Computed values

formula  symmetry  system  functional  volume [Å³ per atom]  experimental value
PtBi2  P31m  -  PBE+D3(BJ)  25  PtBi2 (Pa-3): volume 25.08 Å³/atom (diffraction)
wurtzite GaN  P6_3mc, no. 186  (0001) plane strained biaxially by -0.5%  Stillinger-Weber (force field)  11  unstrained GaN (P63mc): volume 11.52 Å³/atom (diffraction)